Calculated properties

Task: estimate the DFT-r2SCAN result for cubic LiIn (Pm-3m, #221) (remark: without LO-TO splitting).
Answer: highest-frequency Γ mode without LO–TO splitting 301 cm-1

When unstrained CeO2 (fluorite, Fm-3m) is measured, the highest zone-centre phonon is 465 cm⁻¹.
Task: estimate the DFT-PBE result for cubic CeO2 (uniaxial strain ε = +1.5% along [111]) (remark: without LO-TO splitting).
Answer: highest-frequency Γ mode without LO–TO splitting 414 cm-1

Task: estimate the SevenNet-l3i5 (machine-learned potential) result for tetragonal Mn6ZnGeC2 (P4/mmm, #123) (remark: without LO-TO splitting).
Answer: highest-frequency Γ mode without LO–TO splitting 831 cm-1

Q: What does DFT (LDA) give for tetragonal SnSi3 (P-4m2, #115) ((001) plane strained biaxially by +1.5%) (remark: without LO-TO splitting)?
A: The highest-frequency Γ mode without LO–TO splitting is 447 cm-1.

Q: What does DFT-PBEsol give for tetragonal LaFeSi (P4/nmm, #129) (uniaxial strain ε = -1.5% along [001]) (remark: without LO-TO splitting)?
A: The highest-frequency Γ mode without LO–TO splitting is 387 cm-1.

Q: What does vdW-DF2 give for tetragonal In2SbBi (P4mm, #99) (at 6 gigapascals) (remark: without LO-TO splitting)?
A: The highest-frequency Γ mode without LO–TO splitting is 122 cm-1.

Task: estimate the DFT-r2SCAN result for NaCl-type ScSb (remark: without LO-TO splitting).
Answer: highest-frequency Γ mode without LO–TO splitting 210 cm-1

Task: estimate the PET-MAD-S 1.6+D3(BJ) (machine-learned potential) result for Sb2STe2 (R3m) (+1% biaxial strain in the (0001) plane) (remark: without LO-TO splitting).
Answer: highest-frequency Γ mode without LO–TO splitting 231 cm-1

Experiment gives unstrained Sb (R-3m) a highest zone-centre phonon of 150.8 cm⁻¹ (single crystal, 290 K, femtosecond pump-probe reflectivity).
Q: What does SevenNet-0 (machine-learned potential) give for gray antimony (Sb) ((0001) biaxial strain, ε∥ = +2%, ε⊥ = 0) (remark: without LO-TO splitting)?
A: The highest-frequency Γ mode without LO–TO splitting is 131 cm-1.

Q: What does DFT-PBE give for HgZnSTe (R3m) (at 2 GPa) (remark: without LO-TO splitting)?
A: The highest-frequency Γ mode without LO–TO splitting is 291 cm-1.

Q: What does DFT-PBE give for hexagonal SrBe3O4 (P-62c, #190) (remark: without LO-TO splitting)?
A: The highest-frequency Γ mode without LO–TO splitting is 959 cm-1.

Q: What does DFT-PBEsol give for SrIr2 (Fd-3m) (remark: without LO-TO splitting)?
A: The highest-frequency Γ mode without LO–TO splitting is 197 cm-1.

Q: What does PBE+D3(BJ) give for hexagonal InTe (P63/mmc, #194) (uniaxial strain ε = -0.75% along [11-20]) (remark: without LO-TO splitting)?
A: The highest-frequency Γ mode without LO–TO splitting is 203 cm-1.

Q: What does PET-OMat-S (machine-learned potential) give for hexagonal Mg2TeSe (P-6m2, #187) (remark: without LO-TO splitting)?
A: The highest-frequency Γ mode without LO–TO splitting is 327 cm-1.

Measurements on GaN (P63mc) find a highest zone-centre phonon of 692 cm⁻¹ (300 K, inelastic x-ray scattering).
Task: estimate the DFT-PBE result for α-GaN (remark: without LO-TO splitting).
Answer: highest-frequency Γ mode without LO–TO splitting 654 cm-1

Task: estimate the DFT-PBEsol result for trigonal CV2 (P-3m1, #164) ((0001) biaxial strain, ε∥ = +2.25%, ε⊥ = 0) (remark: without LO-TO splitting).
Answer: highest-frequency Γ mode without LO–TO splitting 670 cm-1

Q: What does DFT-PBEsol give for trigonal TiMoAlC (P-3m1, #164) ((0001) plane strained biaxially by +3%) (remark: without LO-TO splitting)?
A: The highest-frequency Γ mode without LO–TO splitting is 622 cm-1.

Q: What does DFT (LDA) give for a 2D sheet of NiFePBr (remark: without LO-TO splitting)?
A: The highest-frequency Γ mode without LO–TO splitting is 457 cm-1.

Task: estimate the PET-OMAD-S (machine-learned potential) result for rhombohedral In2Ga3P5 (R3m, #160) (at 4 gigapascals) (remark: without LO-TO splitting).
Answer: highest-frequency Γ mode without LO–TO splitting 388 cm-1

Task: estimate the PET-OMAD-S (machine-learned potential) result for orthorhombic GaVS4 (Cmmm, #65) (remark: without LO-TO splitting).
Answer: highest-frequency Γ mode without LO–TO splitting 393 cm-1

Task: estimate the PET-OMAD-S (machine-learned potential) result for tetragonal KNaPdH4 (I-4m2, #119) (remark: without LO-TO splitting).
Answer: highest-frequency Γ mode without LO–TO splitting 1868 cm-1

Task: estimate the PET-OMat-S (machine-learned potential) result for orthorhombic MnPtPdNi (Pmmm, #47) (remark: without LO-TO splitting).
Answer: highest-frequency Γ mode without LO–TO splitting 233 cm-1

Task: estimate the DFT (LDA) result for a 2D sheet of NiSe (remark: without LO-TO splitting).
Answer: highest-frequency Γ mode without LO–TO splitting 279 cm-1

Task: estimate the DFT-PBE result for tetragonal Ga4NP3 (P-4m2, #115) (shear strain of +2.25% between the [100] and [001] directions) (remark: without LO-TO splitting).
Answer: highest-frequency Γ mode without LO–TO splitting 455 cm-1